DFT results

Formula & Space group & System & Theory & Remark & ω$_{max}$(Γ) [cm-1] & experiment \\
\hline
corundum-type indium(III) oxide & R$\bar{3}$c & shear strain of +3% between the [1$\bar{1}$00] and [0001] directions & PBEsol & without LO-TO splitting & 592 & unstrained In2O3 (R-3c): highest zone-centre phonon = 590.3 cm⁻¹ (powder, room-temperature Raman scattering) \\